First-principles data

Within r2SCAN, Ba3Sr3Hg2Si in #189 is found to have an E_f of -0.4 eV atom⁻¹. Within r2SCAN+rVV10, InGa3AsP3 in #38 is found to have an E_f of -0.4 eV atom⁻¹. Within r2SCAN, VH2 (vanadium dihydride) in #139 is found to have an E_f of -0.3 eV atom⁻¹. Within r2SCAN+D4, WO3 (tungstia) in #183 is found to have an E_f of -2.3 eV atom⁻¹. Experiment gives WO3 (P21/c) a formation enthalpy of -842.9 kJ/mol, or -2.184 eV/atom. Within LDA, BaPdPtZn2 in #107 is found to have an E_f of -0.5 eV atom⁻¹. CaInAl in #62 was studied in r2SCAN, where its E_f equals -0.4 eV atom⁻¹. Mn2SeS in #166 was studied in r2SCAN, where its E_f equals -1.0 eV atom⁻¹. Within vdW-DF-cx, TaNbS2Cl2 in P3m1 is found to have an E_f of -1.3 eV atom⁻¹. Within r2SCAN+rVV10, NaTe in #194 is found to have an E_f of -0.8 eV atom⁻¹. When NaTe (phase not stated) is measured, the formation enthalpy is -173.3 kJ/mol. MgHf3N4 in Pm-3m was studied in r2SCAN, where its E_f equals -1.8 eV atom⁻¹. KW2O6 in Fd-3m was studied in r2SCAN, where its E_f equals -2.3 eV atom⁻¹. Cs2Bi2GeTe5 in #160 was studied in r2SCAN+rVV10, where its E_f equals -0.6 eV atom⁻¹. Within r2SCAN, Zr3Mo2Al3B in P63/mcm is found to have an E_f of -0.5 eV atom⁻¹. scheelite-type barium molybdate(VI) was studied in HSE06, where its E_f equals -2.6 eV atom⁻¹. In experiments on BaMoO4 (I41/a), the formation enthalpy is -1550 kJ/mol (scheelite, tetragonal, powder, 298.15 K, solution calorimetry). PtI2 (platinous iodide) in #58 was studied in r2SCAN+D4, where its E_f equals -0.1 eV atom⁻¹. As measured, PtI2 (phase not stated) has a formation enthalpy of -17 kJ/mol (298.15 K). Within r2SCAN+rVV10, CdI2-type silicon(IV) sulfide is found to have an E_f of -0.7 eV atom⁻¹. In the lab, SiS2 (Ibam) shows a formation enthalpy of -250 kJ/mol (298 K, thermochemical tables).